Compound  Space group  System  Theory  Remark  Highest-frequency Γ mode without LO–TO splitting [cm^-1]  experiment
cadmium tin telluride Cd4SnTe5  I4/mmm, No. 139  on the lattice of Ca4SnTe5  DFT (r2SCAN)  without LO-TO splitting  96  -
indium copper selenide InCuSe2  R-3m, No. 166  -  DFT (r2SCAN)  without LO-TO splitting  317  InCuSe2 (I-42d): highest zone-centre phonon = 212 cm⁻¹ (unpolarised far-infrared reflectivity)
Pb4GeSe2Te3  R3m, No. 160  -  DFT (r2SCAN)  without LO-TO splitting  149  -
ZnGa2S2Te2  C2, No. 5  -  HISS  without LO-TO splitting  344  -
Cu3AsSe4  P-43m, No. 215  -  hybrid DFT (HSE06)  without LO-TO splitting  249  -
barium molybdenum oxide Ba3MoO6  R-3, No. 148  -  DFT (r2SCAN)  without LO-TO splitting  732  -
ScLiZnAl  F-43m  -  DFT (r2SCAN)  without LO-TO splitting  410  -
Hf2PtS4Se2  P3m1, No. 156  -  MACE-MPA-0+D3(BJ) (machine-learned potential)  without LO-TO splitting  323  -